DFT results

wurtzite AlP, +2% [11-20] uniaxial strain | HSE06 | calculated direct band gap: 3.026 eV [experimental value: unstrained AlP (phase not stated): smallest direct gap = 3.62 eV (77 K)]
NbW3S4Se4 (Pm, monoclinic), -0.75% [010] uniaxial strain | r²SCAN+D3(BJ) | distance from Nb to its farthest first-shell neighbor: 2.587 Å | avg. transverse strain εT: 0.135 %
SiO2 (P213, cubic), -1.2% [110] uniaxial strain | BKS (force field) | strain energy per atom: 0.481 meV per atom | stress along the uniaxial loading direction (positive for tension): -0.947 GPa
ordered Hg0.25Zn0.75S (P3m1, trigonal) | PBEsol (remark: doubtful) | average ε∞: 6.989 | orientationally averaged refractive index in the long-wavelength limit: 2.644
HfZr2N3 (P-3m1, trigonal) | PET-OMat-S (machine-learned potential) | lowest optical-branch frequency at the BZ center (negative for an imaginary mode): 67.69 cm^-1
Eu2SrIrO6 (Fm-3m, cubic) | MACE-MPA-0 (machine-learned potential) (remark: without LO-TO splitting) | highest phonon wavenumber at q = 0 (without LO–TO splitting): 783 cm^-1
B2 RhAl (Pm-3m) | r2SCAN | volume per atom: 13 Å³ per atom
ordered Ta0.5Nb0.5C (P4/mmm, tetragonal), +0.75% [110] uniaxial strain | PBEsol | lowest optical-branch frequency at the BZ center (negative for an imaginary mode): 178.4 cm^-1
Mn2Sb (P4/nmm), spins alternating (100) planes | PBEsol | calculated energy band gap: 0.0 eV
TiNiSi (F-43m, cubic) | PBE+SOC | bulk modulus B: 157 GPa
AgCd (Pm-3m, cubic) | PBE | DOS near EF (about ±0.2 eV): 0.263 states/eV per atom | average electron speed at the Fermi level: 14.40 10⁵ m/s | VRH shear modulus G: 16.72 GPa | Hill-averaged Young's modulus: 46.68 GPa | elastic constant C11: 77.48 GPa | elastic constant C12: 73.05 GPa
Ag (Fm-3m) | revPBE+D3(BJ) | bulk modulus B: 118 GPa [experimental value: bulk modulus = 100.7 GPa (298 K, isothermal)]
TaVO5 (P4/nmm, tetragonal) | PBE | E_form: -2.6 eV per atom
HfSiC2 (R3m, rhombohedral) | SevenNet-l3i5 (machine-learned potential) (remark: without LO-TO splitting) | highest phonon wavenumber at q = 0 (without LO–TO splitting): 800 cm^-1
L12 FePd3 (Pm-3m) | EAM (force field) | volume per atom: 14 Å³ per atom
HfZrTi2Se8 (P3m1) | LDA | DOS near EF (about ±0.4 eV): 0.309 states/eV per atom
2H-AlN | PET-OMAD-S (machine-learned potential) | E_form: -1.5 eV per atom [experimental value: formation enthalpy = -318 kJ/mol, or -1.648 eV/atom (298.15 K)]
C, sheet, biaxial strain ε∥ = +2.4% | AIREBO (force field) (remark: without LO-TO splitting) | highest phonon wavenumber at q = 0 (without LO–TO splitting): 1563 cm^-1
PdCuPtSn (F-43m) | PW91 | DOS near EF (about ±0.2 eV): 0.413 states/eV per atom | average electron speed at the Fermi level: 8.489 10⁵ m/s
Ta3Mo3N4 (P4mm, tetragonal), under +6.75% shear between [110] and [001] | SevenNet-l3i5 (machine-learned potential) | strain energy per atom: 15.02 meV per atom | shear stress τ: 6.485 GPa
Hg2SSe (P3m1), -3.6% biaxial strain in the (0001) plane, other dimensions held | PBEsol+D3(BJ) | strain energy per atom: 31.16 meV per atom | ⟨σ∥⟩ (tension positive): -5.538 GPa
CuAu-ordered In0.5Ga0.5Sb (P-4m2, tetragonal) | PBE+D3(BJ) | lowest optical-branch frequency at the BZ center (negative for an imaginary mode): 39.31 cm^-1
δ-HAlO2 (Pmn21, orthorhombic) | PBE | relative energy E_rel (reference: Pa-3 structure): -146.7 meV per atom
MoSiC2 (Ima2, orthorhombic) | PBEsol | DOS near EF (about ±0.4 eV): 0.489 states/eV per atom
Au8O3S (P-42m, tetragonal), ε_biax = +0.8% in the (001) plane | PBEsol | electron band mass: 0.61 m0
TiMoCN (R3m, rhombohedral) | MACE-MPA-0 (machine-learned potential) | elastic constant C44: 97.87 GPa
Th2AsO2I (P4mm, tetragonal) | PBEsol | elastic constant C33: 36.23 GPa | elastic constant C44: 45.20 GPa | Poisson's ratio (Voigt–Reuss–Hill average): 0.108 | polycrystalline longitudinal sound velocity: 3.363 km s⁻¹ | aggregate shear-wave velocity VS: 2.228 km s⁻¹ | Debye temperature from elastic wave velocities: 263.1 K
RbNaMnO2 (Cccm, orthorhombic) | PBE+U | E_form: -1.7 eV per atom
PdAgSn8 (C222, orthorhombic) | MACE-MPA-0 (machine-learned potential) | volume per atom: 26 Å³ per atom
Co2NiSi6 (P-3m1, trigonal), P = 4 GPa | PBEsol | DOS near EF (about ±0.2 eV): 0.215 states/eV per atom
Cs2MgH2F2 (I4/mmm, tetragonal), uniaxial strain ∥ [001]: +3%, transverse dimensions constant | LDA | strain energy per atom: 1.998 meV per atom | stress along the uniaxial loading direction (positive for tension): 1.099 GPa
VN (Fm-3m, cubic), P = 9 GPa | revPBE | volume per atom: 9 Å³ per atom [experimental value: VN (Fm-3m) at ambient pressure: volume = 8.82 Å³/atom (293 K, diffraction)]